{"formula": "VNi₇", "sg": "Fm3̄m", "case": "+1% equibiaxial strain in (001)", "xc": "DFT-LDA", "remark": "doubtful", "volume per atom [A^3/atom]": 10}
{"formula": "MnAu₄In₃", "sg": "I4/mmm", "xc": "GGA-PBEsol", "volume per atom [A^3/atom]": 19}
{"formula": "V₅Mo₃", "sg": "P4/mmm", "xc": "r²SCAN", "volume per atom [A^3/atom]": 14}
{"formula": "LiCuIn2Se2S2", "sg": "C2", "xc": "r²SCAN", "volume per atom [A^3/atom]": 24}
{"formula": "CS₂", "sg": "R3̄m", "xc": "rVV10", "volume per atom [A^3/atom]": 25}
{"formula": "TiV2TaC4", "sg": "P2/m", "xc": "r²SCAN", "volume per atom [A^3/atom]": 10}
{"formula": "Na₂MnF₆", "sg": "P3̄1m", "case": "AFM stacking of FM (0001) layers", "xc": "r2SCAN+rVV10", "volume per atom [A^3/atom]": 12}
{"formula": "WAlS4", "sg": "Cmmm", "xc": "r²SCAN", "volume per atom [A^3/atom]": 19}
{"formula": "Zr₆MnSn₂", "sg": "P6̄2m", "case": "under 2 GPa pressure", "xc": "PET-OMat-S (machine-learned potential)", "volume per atom [A^3/atom]": 21}
{"formula": "MgSn₃O₄", "sg": "P4mm", "case": "under 1 GPa pressure", "xc": "MACE-MPA-0+D3(BJ) (machine-learned potential)", "volume per atom [A^3/atom]": 17}
{"formula": "LiCu₈", "sg": "I4/mmm", "xc": "GGA-PBEsol", "volume per atom [A^3/atom]": 11}
{"formula": "SeO₂", "sg": "Pmc2₁", "case": "-1% equibiaxial strain in (010)", "xc": "HSE06+D3", "volume per atom [A^3/atom]": 15, "experimental value": "unstrained SeO2 (P42/mbc): volume = 14.75 Å³/atom (286 K, diffraction)"}
{"formula": "Mn₂Pd₃", "sg": "I4/mmm", "case": "ferromagnetic alignment", "xc": "GGA-PBEsol", "volume per atom [A^3/atom]": 14}
{"formula": "MnNi₆Cd", "sg": "P4/mmm", "xc": "SevenNet-l3i5 (machine-learned potential)", "volume per atom [A^3/atom]": 12}
{"formula": "C₄H₇BrINS₂", "sg": "Cc", "case": "-3% uniaxial deformation along [100]", "xc": "rVV10", "volume per atom [A^3/atom]": 14, "experimental value": "unstrained C4H7BrINS2 (Cc): volume = 14.56 Å³/atom (293 K, diffraction)"}
{"formula": "Mg₂CuGaSe₄", "sg": "Aem2", "xc": "PET-MAD-S 1.6 (machine-learned potential)", "volume per atom [A^3/atom]": 24}
{"formula": "Au5PbGe", "sg": "P4/mmm", "xc": "HSEsol", "volume per atom [A^3/atom]": 19}
{"formula": "Hf2WV2Se10", "sg": "P-3m1", "xc": "DFT-LDA", "remark": "doubtful", "volume per atom [A^3/atom]": 20}
{"formula": "InVO4", "sg": "Cmcm", "xc": "PET-OMat-S (machine-learned potential)", "volume per atom [A^3/atom]": 14, "experimental value": "volume = 13.53 Å³/atom (diffraction)"}
{"formula": "rock-salt ZnSe", "xc": "r²SCAN", "volume per atom [A^3/atom]": 19, "experimental value": "ZnSe (F-43m): volume = 22.76 Å³/atom (diffraction)"}
{"formula": "RbBaCl₃", "sg": "P4/mbm", "xc": "PET-OMAD-S (machine-learned potential)", "volume per atom [A^3/atom]": 38}
{"formula": "Ba₂SbTaO₆", "sg": "R3̄", "case": "under 6 GPa pressure", "xc": "rev-vdW-DF2", "volume per atom [A^3/atom]": 15}
{"formula": "XeF₄", "sg": "I4/m", "xc": "rVV10", "volume per atom [A^3/atom]": 16}
{"formula": "RhNi₃Cu₄", "sg": "I4/mmm", "xc": "MACE-MPA-0 (machine-learned potential)", "volume per atom [A^3/atom]": 12}
{"formula": "HfZrI₄Cl₂", "sg": "C2", "case": "-2% equibiaxial strain in (001)", "xc": "rev-vdW-DF2", "volume per atom [A^3/atom]": 33}
{"formula": "La₄Ru₄AlGa", "sg": "C2", "xc": "GGA-PBEsol", "volume per atom [A^3/atom]": 21}
{"formula": "MoIr", "sg": "Pmma", "xc": "MACE-MPA-0 (machine-learned potential)", "volume per atom [A^3/atom]": 15}
{"formula": "Hf₂Si₆C₇Ge", "sg": "R3m", "xc": "GGA-PBEsol", "volume per atom [A^3/atom]": 13}
{"formula": "chalcopyrite AuInSe₂", "xc": "r²SCAN", "volume per atom [A^3/atom]": 28}
{"formula": "Ca₄Zr₃O₁₀", "sg": "I4/mmm", "case": "under 4 GPa pressure", "xc": "HSE", "volume per atom [A^3/atom]": 14}
{"formula": "TaTe₂", "sg": "R3m", "case": "under 6 GPa pressure", "xc": "r2SCAN+D3(BJ)-ATM", "volume per atom [A^3/atom]": 24, "experimental value": "TaTe2 (C2/m) at ambient pressure: volume = 26.32 Å³/atom (diffraction)"}
{"formula": "Pt₂Al₃", "sg": "P3̄m1", "case": "+2.4% uniaxial deformation along [0001]", "xc": "rMS-RPBEl", "volume per atom [A^3/atom]": 16}